We ran GGA-PBEsol on the yttrium aluminum niobium oxide YAlNb2O8 (No. 5) (remark: doubtful: two programs disagree under PBEsol) and found that its mean electron mass is 3.90 m_e.
When FeCo4Ni intermetallic (No. 156) is calculated with HSE (remark: doubtful: it includes the strain energy of another functional's geometry), the energy of formation is 0.00 eV/atom.
When a neutral vacancy on the hydrogen sublattice (V_{H}) (site 3 of 4) in H8CdCuO4Cl4 (No. 2) (36-atom supercell, elemental reference states) is calculated with r²SCAN (remark: doubtful: it includes the strain energy of another functional's geometry), the defect formation energy is 2.60 eV.
When the strontium gold oxide SrAuO2 (No. 12) is calculated with HSE, the calculated widest gap near the Fermi level is 2.927 eV and the calculated gap between filled and empty levels is 2.927 eV.
When a two-dimensional structure of Hf2SSe3 (No. 31) (1 layer thick) is calculated with HISS, the calculated band gap is 1.68 eV. When bulk Hf2SSe3 (alloy, P-3m1) is measured, the band gap is 1.35 eV (300 K, optical absorption edge).
When Ni2AgCu5 intermetallic (No. 25) is calculated with SevenNet-0 (machine-learned potential) (remark: without LO-TO splitting), the top optical phonon is 254 cm-1.
We ran r²SCAN on BaHfP2O8 (No. 12) and found that its mean electron mass is 1.11 m_e.
We ran r²SCAN on a (11-20)-oriented surface of titanium niobium molybdenum carbide Ti2NbMoC4 (No. 166) (7.7 Å slab) and found that its work function is 3.83 eV.